formula	symmetry	system	method	remark	bulk elastic modulus [GPa]	experiment
Laves phase Bi2K	-	-	r²SCAN	-	32	-
monoclinic SiSnGe2O8	P2/m	-	SevenNet-0 (machine-learned potential)	-	221	-
MgCdZnS3	P3m1	-	PET-OMAD-S+D3(BJ) (machine-learned potential)	-	67	-
HgZnSe2	P63mc	-	PET-MAD-S 1.6 (machine-learned potential)	-	52	-
trigonal HgZn5Se6	P3m1	-	Stillinger-Weber (force field)	-	62	-
tetragonal MnBaGe2	I4/mmm	-	PET-OMat-S (machine-learned potential)	-	40	-
rock-salt HfN	Fm-3m	-	r²SCAN	-	283	bulk modulus = 306 GPa (rock salt, from single-crystal elastic constants)
rhombohedral Hg3Cd5S4Se4	R3m	-	PET-OMat-S (machine-learned potential)	-	47	-
HfSnTe4	P-3m1	-	PBE+D3(BJ)	-	31	-
orthorhombic Sn3Ge3Si2	Pmm2	-	GGA-PBEsol	-	60	-
Pb2SnTiO6	Pmm2	-	SevenNet-l3i5 (machine-learned potential)	-	63	-
hexagonal Co6HfGe3Si3	P-6m2	-	MACE-MPA-0 (machine-learned potential)	-	199	-
Al7PAs6	R3	-	GGA-PBEsol	-	74	-
cubic LaSe	Fm-3m	same cell size and shape as LaS	SevenNet-l3i5 (machine-learned potential)	-	111	unstrained LaSe (Fm-3m): bulk modulus = 74 GPa
monoclinic Mo2WNb	P2/m	-	PET-OMat-S (machine-learned potential)	-	243	-
cubic MnS2	Fd-3m	-	GGA-PBE	-	43	MnS2 (hauerite, Pa-3): bulk modulus = 76 GPa (static compression)
normal spinel TiMg2O4	-	same cell size and shape as Fe2TiO4	GGA-PBEsol	-	156	TiMg2O4 (cubic inverse spinel, Fd-3m): bulk modulus = 148 GPa (powder, 300 K, high-pressure XRD)
CoNi2RhAl4	Imma	-	PET-OMat-S (machine-learned potential)	-	166	-
cubic GdS	Fm-3m	-	MACE-MPA-0 (machine-learned potential)	not the ground state	78	bulk modulus = 120 GPa
cubic Cu	Fm-3m	-	r²SCAN	-	163	bulk modulus = 137.8 GPa
half-Heusler CoTiSb	F-43m	-	GGA-PBEsol	-	158	-
tetragonal Al3Cu	P4/mmm	-	GGA-PBEsol	-	99	-
TaZn2	Cmmm	-	PET-OMat-S (machine-learned potential)	-	129	-
orthorhombic VTi2TaSi4	Pmmm	-	PET-OMat-S (machine-learned potential)	-	151	-
hexagonal WS2	-	-	optB88-vdW	-	60	bulk modulus = 61 GPa
trigonal GeSi3C4	P3m1	-	PET-OMat-S (machine-learned potential)	-	198	-
trigonal NiBr2	P-3m1	-	rev-vdW-DF2	-	27	NiBr2 (R-3m): bulk modulus = 26.8 GPa
monoclinic Al2Cu3ScO6	C2/m	-	GGA-PBEsol	-	168	-
rhombohedral Ga2Sc2YN5	R-3m	-	MACE-MPA-0 (machine-learned potential)	-	182	-
cubic Ag	Fm-3m	-	optB88-vdW	-	89	bulk modulus = 101 GPa
211 MAX phase AlNb2C	-	-	PET-OMat-S (machine-learned potential)	-	161	bulk modulus = 208 GPa (powder, synchrotron X-ray diffraction in diamond-anvil cell)
cubic AlN	F-43m	-	MEAM (force field)	-	239	AlN (wurtzite, P63mc): bulk modulus = 208 GPa